Simulation summary

We ran r2SCAN+U on MoO(P2O7) in P1 and found that its atomic volume is 14.1 Å³/atom.
When TiNiSi-type MnNiSi is calculated with DFT (r2SCAN), the magnetization M is 1.02 μB/atom. As measured, MnNiSi (Pnma) has a saturation moment per atom of 0.8733 μB (saturation magnetization).
When Tl₃BiS₃ in #160 is calculated with DD-RSH-CAM with spin-orbit coupling, the computed E_gap is 1.33 eV.
We ran DFT (r2SCAN) on LaWO₃ in #62 and found that its magnetization M is 0.00 μB/atom.
We ran DFT (r2SCAN) on K5Na7O6 in C2 and found that its crystallographic density Dx is 2.44 g/cm³, its E_hull (compound itself excluded from the hull) is 54 meV per atom and its cohesive energy is 2.82 eV atom⁻¹.
When VMoO₅ (vanadyl molybdate) in #85 (double counting: following, kelvin: 600) is calculated with PBEsol+DMFT at 600 K, the magnetic-ion contribution to the states at the poorer edge of the DMFT gap (0 if there is no gap or a wide band sets it) is 41 %.
We ran r2SCAN+U on MnGeO₄ in #14 and found that its crystallographic density Dx is 5.69 g/cm³ and its E_hull (compound itself excluded from the hull) is 0 meV per atom.
When Zr₃Ni₄Sb₄ in #121 is calculated with hybrid DFT (HSE06), the computed E_gap is 0.84 eV.
We ran r2SCAN+U on CaCo₂O₄ in #174 and found that its magnetization M is 0.00 μB/atom.
When LaAcNiGaO6 in Cm is calculated with r2SCAN+U, the highest magnetic moment on any atom is 1.10 μB and the μ_0M_s is 0.10 T.
When AgSbS₂ (silver antimony sulfide) in #2 is calculated with r2SCAN+rVV10, the atomic volume is 22.5 Å³/atom. In the lab, AgSbS2 (C2/c) shows a volume of 23.17 Å³/atom (diffraction).
When Ta₂S in #129 is calculated with DFT (PBE), the atomic volume is 17.8 Å³/atom. When Ta2S (Pbcm) is measured, the volume is 17.35 Å³/atom (diffraction).
We ran r2SCAN+rVV10 on BeTi₂N₃ in #160 and found that its magnetization M is 0.00 μB/atom.
We ran r2SCAN+rVV10 on Pb₂MnNbO₆ in #14 and found that its magnetization M is 0.00 μB/atom.
When Ca₇LaRu in #63 is calculated with DFT (r2SCAN), the computed E_gap is 0.00 eV.
When Li₂Ga₂O(BO₃)₂ in #5 is calculated with hybrid DFT (HSE06), the computed E_gap is 5.84 eV.